Calculated properties

Within PBEsol, cotunnite HfO2 [Pnma] (-3% biaxial strain in the (001) plane) is found to have an elastic strain energy of 28.05 meV/atom and a direction-averaged in-plane stress σip (positive for tension) of -15.92 GPa.

CdB2O4 [Cccm] was studied in r2SCAN, where its median energy of optical transitions equals 12.90 eV.

Within SevenNet-0 (machine-learned potential), Ti3Ru2NiGa2Al [Amm2, orthorhombic] is found to have a ΔEf of -0.65 eV per atom.

Within optB86b-vdW, Mo4Ru2NiAl9 [P4mm, tetragonal] is found to have a computed E_gap of 0.00 eV.

C2N2S [Pbca, orthorhombic] was studied in evGW0@r2SCAN, where its computed E_gap equals 7.30 eV.

Within r2SCAN, MnCo2Fe8 [C2/m, monoclinic] is found to have a density of states N(E) averaged over approximately EF ± 0.4 eV of 0.667 states/eV per atom, a spin polarisation in the vicinity of the Fermi level of -6.39 % and a maximum local spin moment of 2.659 μ_B.

Within PET-OMAD-S (machine-learned potential), Ir2NiCu2Al5 [Cm, monoclinic] (+3% (010) biaxial strain, out-of-plane dimension fixed) is found to have an elastic strain energy of 22.18 meV/atom and a direction-averaged in-plane stress σip (positive for tension) of 7.722 GPa.

BeHgPbSe4 [I-4, tetragonal] was studied in HSE06, where its average volume per atom equals 27.0 Å3/atom.

Within PBEsol, K2SiH6 [Fm-3m] is found to have an average volume per atom of 12.3 Å3/atom.

Within r2SCAN+D3(BJ), InGa2TeSe2 [P3m1, trigonal] (under an applied pressure of 2 GPa) is found to have a computed E_gap of 0.55 eV.

Within LDA, CrPt6In [P4/mmm, tetragonal] is found to have a density of states N(E) averaged over approximately EF ± 0.2 eV of 1.123 states/eV per atom, a spin polarisation in the vicinity of the Fermi level of 48.91 %, a maximum local spin moment of 2.209 μ_B, a magnetocrystalline anisotropy energy (positive for an easy axis) of -0.122 meV/atom, a magneto-crystalline anisotropy energy (MAE) per volume (positive values favour an easy axis) of -1.290 MJ/m³ and an atomic orbital magnetic moment (most magnetic element) of 0.161 μ_B.

Within SevenNet-l3i5 (machine-learned potential), In2Te [Cmcm] (at 2 GPa) is found to have an average volume per atom of 29.9 Å3/atom.

Within HSE06, Sr4Ga6O12S [I-43m, cubic] is found to have an energy at which optical absorption first reaches 10 per micrometre of 5.342 eV, a reflectivity at 589 nm of 6.824 %, a refractive index at a wavelength of 589 nm of 1.707, a 589 nm extinction coefficient of 0.000, a refractive index at a wavelength of 193 nm of 2.355 and a 193 nm extinction coefficient of 0.556.

Ni4BSi [P4/mmm, tetragonal] was studied in PBEsol, where its density of states N(E) averaged over approximately EF ± 0.2 eV equals 0.326 states/eV per atom.

SrAu2ZnSn [F222, orthorhombic] (I-4m2 configuration) was studied in SG4, where its density of states N(E) averaged over approximately EF ± 0.4 eV equals 0.460 states/eV per atom.

Within r2SCAN0, CaBAsO5 [P3121, trigonal] is found to have a computed direct gap Eg,dir of 6.342 eV.

Within PBEsol, CaSnS2 [P4/mmm, tetragonal] is found to have a ΔEf of -1.34 eV per atom.

WAlF6 [Fm-3m, cubic] was studied in AM05, where its density of states N(E) averaged over approximately EF ± 0.2 eV equals 1.767 states/eV per atom.

MnFe4PdCo2 [Pmmm, orthorhombic] was studied in MACE-MPA-0 (machine-learned potential) (remark: without LO-TO splitting), where its ω_max(Γ) equals 264 cm^-1.

Within HSE06, SrAuO2 [R-3m, rhombohedral] is found to have a stiffness matrix element C44 of 2.57 GPa.

Within SevenNet-l3i5 (machine-learned potential), Re3Fe2Co3 [Pm, monoclinic] is found to have a ΔEf of 0.05 eV per atom.

SrMnZnP [P4/nmm, tetragonal] was studied in HSE06, where its density of states N(E) averaged over approximately EF ± 0.2 eV equals 0.352 states/eV per atom, its spin polarisation in the vicinity of the Fermi level equals -38.90 % and its maximum local spin moment equals 4.331 μ_B.

ScFe2Ga4 [I4/mmm] was studied in PBEsol, where its atomic orbital magnetic moment (most magnetic element) equals 0.045 μ_B, its νH equals 0.280, its longitudinal sound velocity vl (polycrystalline) equals 5.393 km s⁻¹, its transverse wave speed cT in a polycrystalline solid equals 2.982 km s⁻¹ and its ΘD (elastic) equals 409.5 K.

PuAl3 [R-3m] (+3.6% uniaxial strain along [11-20]) was studied in HSE06 (remark: not the ground state), where its density of states N(E) averaged over approximately EF ± 0.4 eV equals 0.318 states/eV per atom, its spin polarisation in the vicinity of the Fermi level equals -4.77 % and its maximum local spin moment equals 4.740 μ_B.

TiFeCo4 [F-43m] was studied in r2SCAN (remark: doubtful), where its average volume per atom equals 12.0 Å3/atom.

Within HSE06, tantalum(V) oxide [C2/m, monoclinic] ((010)-plane biaxial strain: -1.5%) is found to have a distance from Ta to its farthest first-shell neighbor of 2.049 Å.

Within DD-RSH-CAM, KSbI4 [C2/m, monoclinic] ((100)-plane biaxial strain: -0.75%) is found to have a computed E_gap of 2.61 eV.

Within HSE06, SrPt2As [I-42d, tetragonal] is found to have an average volume per atom of 26.5 Å3/atom.

gamma-Ca2SiO4 [Pnma] was studied in r2SCAN, where its average volume per atom equals 13.8 Å3/atom. As measured, Ca2SiO4 (Pnma) has a volume of 13.72 Å³/atom (diffraction).

Ti3Co3GeSi2 [P-6, hexagonal] (uniaxial [0001] strain of -1.5%) was studied in r2SCAN, where its cell parameter a equals 6.067 Å, its unit cell dimension c equals 3.640 Å, its mass per unit volume equals 6.428 g/cm³, its average nearest-neighbour interatomic distance equals 2.404 Å, its minimum distance from Si to its nearest neighbors equals 2.322 Å and its distance from Si to its farthest first-shell neighbor equals 2.595 Å.

Within HSE06, CoFeBi2O8 [Cmmm, orthorhombic] (+2.25% (100) biaxial strain, out-of-plane dimension fixed) is found to have a net spin moment of 0.40 μ_B/atom.

Within vdW-DF-cx, GeTa2C2Sn [I-4m2] (remark: doubtful: it includes the strain energy of another functional's geometry) is found to have a ΔEf of 0.73 eV per atom.